How well do first-principles methods describe C19H15NO6S4 (P-1)?

Volume
- calculated, rVV10: 10.83 Å³/atom
- expt.: 11.40 Å³/atom (300 K, diffraction)